alpha-PbO2-type SnO2 [Pbcn] by r²SCAN -> volume 11.9 Å³ per atom [expt.: SnO2 (P42/mnm): volume 11.91 Å³/atom (diffraction)]
MnSc2O4 [Fd-3m] by r2SCAN+U -> volume 12.3 Å³ per atom
LaGaTe$_2$ [P2$_1$/m] by r2SCAN+rVV10 -> volume 29.4 Å³ per atom
Sr$_4$MnF$_{10}$ [I4/m] by r2SCAN+U -> volume 15.2 Å³ per atom
Na3P3O6N3H3·H2O [C2] by r²SCAN -> volume 10.6 Å³ per atom
Ba3Lu2O7 [I4/mmm] by r²SCAN -> volume 16.7 Å³ per atom
Pd$_3$Te$_2$ [Cmcm] by r²SCAN -> volume 19.8 Å³ per atom
Ga$_2$GeO$_5$ [Cmcm] by r²SCAN -> volume 10.7 Å³ per atom
BaZn2Si2O7 [Cmcm] by r²SCAN -> volume 14.0 Å³ per atom [expt.: BaZn2Si2O7 (Cmc21): volume 13.93 Å³/atom (diffraction)]
SiN2 [Pa-3] by r²SCAN -> volume 7.3 Å³ per atom
TaTe4 [P4/mcc] by r2SCAN+rVV10 -> volume 29.4 Å³ per atom [expt.: TaTe4 (P4cc): volume 28.89 Å³/atom (diffraction)]
CaRh$_3$B$_2$ [P6/mmm] by r²SCAN -> volume 13.0 Å³ per atom [expt.: volume 12.98 Å³/atom (diffraction)]
Ca$_2$Ru$_7$O$_{18}$ [P-1] by r²SCAN -> volume 11.5 Å³ per atom
MgZn$_2$P$_2$ [P-3m1] by r²SCAN -> volume 17.3 Å³ per atom
Ba$_3$Sc$_2$F$_{12}$ [P4/mbm] by r²SCAN -> volume 14.8 Å³ per atom
TaSe$_3$ (tantalum triselenide) [P2$_1$/m] by r2SCAN+rVV10 -> volume 21.7 Å³ per atom
SrB$_2$S$_4$ [P2$_1$/c] by r²SCAN -> volume 19.0 Å³ per atom [expt.: volume 18.67 Å³/atom (diffraction)]
CeO [Fm-3m] by r2SCAN+U -> volume 16.2 Å³ per atom
Ba$_3$ZnTa$_2$O$_9$ (barium zinc tantalum oxide) [P-3m1] by r²SCAN -> volume 13.7 Å³ per atom
FeOCl (ferric oxychloride) [Pmmn] by r2SCAN+U+rVV10 -> volume 16.4 Å³ per atom [expt.: volume 16.47 Å³/atom (diffraction)]
collinsite (Ca$_2$Mg(PO$_4$)$_2$·2H$_2$O) by r²SCAN -> volume 9.7 Å³ per atom [expt.: volume 9.77 Å³/atom (diffraction)]
Ge5As2Te8 [P-3m1] by r2SCAN+rVV10 -> volume 26.8 Å³ per atom
MgPdPt2O6 [Cmmm] by r²SCAN -> volume 11.1 Å³ per atom
half-Heusler TiIrAs [F-43m] by r²SCAN -> volume 17.1 Å³ per atom
Ba$_4$Ir$_6$O$_{19}$ [I23] by r²SCAN -> volume 14.5 Å³ per atom
CaLaAgF$_6$ [P3] by r²SCAN -> volume 13.7 Å³ per atom
Ca$_3$MnN$_4$ [Pnma] by r²SCAN -> volume 13.4 Å³ per atom
CsLiF2 [C2/c] by r²SCAN -> volume 17.7 Å³ per atom [expt.: volume 17.88 Å³/atom (diffraction)]
MgCrO$_4$ (magnesium chromate(VI)) [C2/m] by r²SCAN -> volume 12.3 Å³ per atom [expt.: volume 12.47 Å³/atom (diffraction)]
Ba$_2$CaSeO$_6$ [Fm-3m] by r²SCAN -> volume 13.8 Å³ per atom
ordered Ba$_{0.5}$Ca$_{0.5}$TiN$_2$ [P4mm] by r²SCAN -> volume 14.8 Å³ per atom
NaVO2 [C2/m] by r2SCAN+U -> volume 10.4 Å³ per atom